Ga2NP (space group P3m1) by PBEsol -> average volume per atom 15.5 A^3/atom
Mn5FeSn2 (space group Amm2), +2% uniaxial strain along [010] by PBEsol -> maximum distance from Sn to its first-shell neighbors 2.741 Å, mean lateral strain ε_lat -0.567 %
ilmenite BiNaO3 (space group R-3), +1.8% shear deformation between [11-20] and [1-100] by HSE06@PBE -> theoretical minimum direct band gap 2.690 eV
beta-F2Sn (space group P2_12_12_1), uniaxial [100] strain of -1% by rev-vdW-DF2 -> average volume per atom 17.2 A^3/atom; vs experiment: unstrained F2Sn (P212121): volume 18.11 Å³/atom (diffraction)
CoHf2Ni3Si4 (space group C222) by MACE-MPA-0 (machine-learned potential) -> ΔE_f -0.77 eV/atom
Ge2Pd2Ru3Si3 (space group Cmmm), at 1.5 GPa by r2SCAN -> maximum distance from Si to its first-shell neighbors 2.617 Å, relative change in volume ΔV/V_0 -0.696 %
CsKNb2O6 (space group P4/mmm) by PBEsol -> effective mass of electrons 0.38 m_0
HfLi8O6 (space group R-3), +3.6% (0001) biaxial strain by PBE -> orientationally averaged effective hole mass (harmonic average) 1.276 m_0
ordered MgSe0.25Te0.75 (space group Pm) by PBEsol -> total (electronic + ionic) dielectric constant 8.0
ordered Hf0.25Zr0.75O2 (space group P-42m), (110) in-plane biaxial strain of -3%, no out-of-plane cell relaxation by PBE -> effective mass of electrons 0.80 m_0
N2SiZn (space group R3m) by PBE -> B_0 168 GPa
ordered SnS0.5Se1.5 (space group P-3m1), at 0.5 GPa by MS2 -> theoretical VBM–CBM gap 0.98 eV
Hg3S2Se (space group C2), (001) in-plane biaxial strain of +2%, no out-of-plane cell relaxation by PET-OMAD-S+D3(BJ) (machine-learned potential) -> E_strained − E_unstrained 4.182 meV atom⁻¹, half-trace of the in-plane stress tensor (compression negative) 1.399 GPa
ordered Mg0.5Zn0.5Te (space group R3m) by PBEsol -> lowest zone-centre optic mode frequency (negative when imaginary) 39.15 cm⁻¹
rock-salt SeY by PBEsol -> electronic density of states near the Fermi level (within about 0.2 eV) 0.495 states/eV per atom, mean magnitude of the group velocity on the Fermi surface 8.501 10⁵ m/s, temperature of fusion (T_fus) 2264 K; vs experiment: melting point 2380 K (polycrystal, visual polythermal analysis)
NbW2Mo (space group C2/m), C2/m order with 67% unlike pairs by PBE (remark: doubtful: it includes the strain energy of another functional's geometry) -> energy relative to the P2/m ordering -1.033 meV atom⁻¹
AgCr2CuSe4 (space group Cm), (001) in-plane biaxial strain of +3%, no out-of-plane cell relaxation by LDA -> total magnetic moment per atom 0.75 μB per atom
Al4AsNP2 (space group Amm2), at 8 GPa by PBEsol -> lattice parameter a 3.570 Å, b 7.324 Å, c-axis length 10.23 Å, ρ_calc 3.213 g/cc, mean NN distance 2.108 Å, Al-site bond distance averaged over the first neighbor shell 2.179 Å
As3BiGa3In (space group Amm2), at 2 GPa by PBEsol -> lattice parameter a 4.140 Å, b 8.315 Å, c-axis length 11.76 Å, ρ_calc 6.213 g/cc, mean NN distance 2.478 Å, d_min(Ga–first shell) 2.428 Å
As2Ga7P4Sb (space group R3m) by PBEsol -> theoretical VBM–CBM gap 0.00 eV
AuPdTa6 (space group Pm-3) by SevenNet-l3i5 (machine-learned potential) -> lowest zone-centre optic mode frequency (negative when imaginary) 31.17 cm⁻¹
HfO4Si (space group P-42_1m), at 2.5 GPa by WC -> effective mass of electrons 1.49 m_0
NbW (space group Cmmm) by PBE -> average volume per atom 16.9 A^3/atom
Ga2Hf3W3 (space group R32), +1% (0001) biaxial strain by PET-OMat-S (machine-learned potential) -> E_strained − E_unstrained 1.476 meV atom⁻¹, half-trace of the in-plane stress tensor (compression negative) 1.442 GPa
O2PbSeTi (space group Pmm2) by PBEsol -> average volume per atom 17.5 A^3/atom
Ge2MgO6Zn (space group R3) by SCAN -> theoretical minimum direct band gap 3.356 eV
NiCuAl2 (space group P4/mmm) by MACE-MPA-0 (machine-learned potential) -> average volume per atom 12.5 A^3/atom
HSeY (space group P-6m2), uniaxial [11-20] strain of -2.4% by PET-OMAD-S+D3(BJ) (machine-learned potential) -> average volume per atom 15.1 A^3/atom
ordered WS1.5Se0.5 (space group P3m1) by LDA -> average volume per atom 17.5 A^3/atom
LaYAl2O6 (space group I-42m), at 3 GPa by PBE -> orientationally averaged effective hole mass (harmonic average) 1.056 m_0
AlGaInN3 (space group Imm2), +1.2% (001) biaxial strain by PBE -> orientationally averaged effective hole mass (harmonic average) 0.337 m_0, E_strained − E_unstrained 2.301 meV atom⁻¹, half-trace of the in-plane stress tensor (compression negative) 2.380 GPa
Li4Cl3Br (space group Cmmm) by PBE -> B_0 32 GPa